Crystal, Symmetry, System, Functional, Result, expt.
ordered Hf0.25Ti0.75O2, C222, -, PBEsol, energy of mixing from TiO2 and HfO2 in the I41/amd structure 15.00 meV/atom, -
ordered Cd0.5Zn0.5Se, Pmc2_1, "(010) slab, 7.2 Å slab", HSE06@PBE, theoretical smallest direct gap 2.445 eV, "bulk Cd0.5Zn0.5Se (alloy, F-43m): band gap = 2.1 eV (experimental value quoted from Adachi's 2009 compilation)"
NbTa2TiO8, Imm2, "(010) slab, 3.4 Å slab", PBEsol, density of states within about 0.2 eV of the Fermi level 0.412 states/eV per atom; spin polarisation near the Fermi level 71.62 %, -
Sb2SeSTe, P2/m, -, LDA, mean electron effective mass 0.11 m_e, -